Computed values

According to r2SCAN meta-GGA, In$_2$Mo$_2$O$_7$(SeO$_3$)$_2$·H$_2$O in C2/c has a volume of 13 Å³/atom. Experimentally, it has a volume of 13.02 Å³/atom (293 K, diffraction).